Simulation summary

a (100)-oriented HfPtSi₂ surface (Pmn2₁) (6.2 Å thin film) was studied in AM05, where its electronic density of states near the Fermi level (within about 0.2 eV) equals 0.443 states/eV per atom.
a (101̄0)-oriented HfSi surface (P6₃/mmc) (9.7 Å thin film) was studied in PBE, where its specific surface energy equals 1.35 J/m2.
LiFeP (P4/nmm) was studied in PBEsol, where its a equals 3.660 Å, its cell parameter along the c axis equals 5.867 Å, its density equals 3.962 g/cm³, its average nearest-neighbor distance ⟨d_NN⟩ equals 2.338 Å and its shortest interatomic distance equals 2.200 Å. As measured, LiFeP (P4/nmm) has a = 3.692, c = 6.031 Å (powder X-ray diffraction).
Within PBEsol, a neutral oxygen self-interstitial in Ga₃AlO₆ (R3) (40-atom supercell) is found to have a calculated largest spacing between adjacent energy levels near the Fermi level of 2.765 eV and a calculated HOMO-LUMO gap of 2.765 eV. Experimentally, Al0.5Ga1.5O3 (alloy, monoclinic beta, C2/m) has a band gap of 5.15 eV (film, XPS energy loss onset).
a (110)-oriented VNiSi surface (F4̄3m) (9.6 Å thin film) was studied in PBEsol, where its average nearest-neighbor distance ⟨d_NN⟩ equals 2.304 Å, its distance between the top and bottom atomic planes of the slab equals 7.822 Å and its shortest interatomic distance equals 2.257 Å.
Within HSE03, a (112̄0)-oriented TlBiSe₂ surface (R3̄m) (4.3 Å thin film) is found to have an ionisation energy of 5.30 eV.
Within PW91, Eu₂SeS (P4/mmm) is found to have a magnetic moment of 3.47 μB/atom.
A neutral carbon-site vacancy (site 3 of 3) in ZrTa₅C₆ (P3̄m1) (vs. pure elements, 36 atoms/cell) was studied in PBE (remark: doubtful), where its energy of formation equals 0.13 eV.
a (112̄0)-oriented CdPb surface (P6̄m2) (6.8 Å thin film) was studied in PW91, where its calculated band gap E_g equals 0.00 eV.
Within PBE+rVV10L, a freestanding sheet of NbMoSe₄ (Pmma) (thickness of 2 layers) is found to have an electronic density of states near the Fermi level (within about 0.2 eV) of 0.673 states/eV per atom.
Within SevenNet-l3i5 (machine-learned potential), CrMo₃C₂N₂ (P6̄m2) is found to have a lowest Γ-point phonon frequency excluding acoustic modes (imaginary reported as negative) of 77.39 cm⁻¹.
Within r2SCAN, the (001) surface of Fe2CoPt (Cmcm) (6.1 Å film) (remark: doubtful: it includes the strain energy of another functional's geometry) is found to have a specific surface energy of 1.72 J/m2.
CsI₃ (Pnma) was studied in HSE06@PBE, where its calculated largest spacing between adjacent energy levels near the Fermi level equals 2.691 eV and its calculated HOMO-LUMO gap equals 2.691 eV. In the lab, it shows a band gap of 1.79 eV (single crystal).
Fe substituting for Ni in L10 CoNi (P4/mmm) (12.5% Fe) was studied in PBEsol, where its electronic density of states near the Fermi level (within about 0.4 eV) equals 1.155 states/eV per atom, its spin polarization near E_F equals -65.80 %, its cell spin magnetic moment equals 20.31 Bohr magnetons and its max. atomic spin moment m_s equals 2.489 Bohr magnetons.
monoclinic Nb6C5 (C2/m) was studied in PBEsol (remark: doubtful: it includes the strain energy of another functional's geometry), where its ΔH_f equals -0.73 eV atom⁻¹.
The (100) surface of SrAuSi3 (I4mm) (6.6 Å film) was studied in r2SCAN, where its specific surface energy equals 0.79 J/m2.
Within PET-OMat-S (machine-learned potential), Al₃GaSb₄ (P4̄3m) is found to have a ΔH_f of -0.14 eV atom⁻¹.
Within PBEsol, Ga₂BiSb (P4mm) is found to have a V/N of 24.8 Å3/atom.
TiTaGe₂Si₂ (F222) was studied in r2SCAN, where its electronic density of states near the Fermi level (within about 0.2 eV) equals 0.264 states/eV per atom.
a (110)-oriented LiBeIrCu surface (F4̄3m) (5.9 Å thin film) was studied in PBE (remark: doubtful: it includes the strain energy of another functional's geometry), where its specific surface energy equals 1.48 J/m2.
Within PBE+D3(BJ), a freestanding sheet of GaNbS₂Se₂ (Pm) (1L nanosheet) is found to have a cleavage energy of 0.41 J/m2.
Within LAK, an antimony dopant on a tellurium site in a sheet of Ga₂TeSe (25% Sb-doped, at an in-plane biaxial strain of +0.5%) (remark: doubtful) is found to have an E_vac − E_F of 5.83 eV.
Within rSCAN, a neutral nitrogen-site vacancy in ZrN (P6₃/mmc) (36-atom supercell at +1.5% equibiaxial strain parallel to (0001), Zr-rich growth conditions) (remark: doubtful: it includes the strain energy of another functional's geometry) is found to have an energy of formation of -0.27 eV.
a (100)-oriented LaIrGe₃ surface (I4mm) (6.6 Å thin film) was studied in optB88-vdW, where its E_vac − E_F equals 4.12 eV.
CuAg₃Br₄ (P4̄3m) was studied in PBEsol, where its bulk elastic modulus equals 40 GPa.
a (001)-oriented SiGe surface (C2/m) (H-terminated 6.7 Å slab) was studied in PBEsol, where its centre-to-centre vertical distance between the film's highest and lowest atoms other than hydrogen equals 6.491 Å and its shortest distance between non-H atoms equals 2.348 Å.
Within PBE, a neutral Si vacancy in Pt2Si (I4/mmm) (24-atom cell) is found to have an electronic density of states near the Fermi level (within about 0.4 eV) of 0.295 states/eV per atom.
In2Ga4AsP5 (Cm) was studied in LDA (remark: doubtful: it includes the strain energy of another functional's geometry), where its ΔH_f equals -0.30 eV atom⁻¹.
Within SevenNet-l3i5 (machine-learned potential), a neutral selenium-site vacancy (next to 1 Mo and 2 Ti) in TiMo₃S₄Se₄ (Pmm2) (vs. pure elements, 24 atoms/cell) (remark: doubtful: it includes the strain energy of another functional's geometry) is found to have an energy of formation of 1.64 eV.
a (110)-oriented ZrMnAuIn surface (P4mm) (9.8 Å thin film) was studied in PBE, where its magnetic moment equals 0.71 μB/atom.
Within LAK, Y₄Ga₃AlN₈ (Pm) is found to have a hole effective mass m_h* harmonically averaged over directions of 1.869 m0.
Within LDA, the (11-20) surface of TaNbN2 (P-6m2) (8.8 Å film) is found to have an E_vac − E_F of 4.51 eV.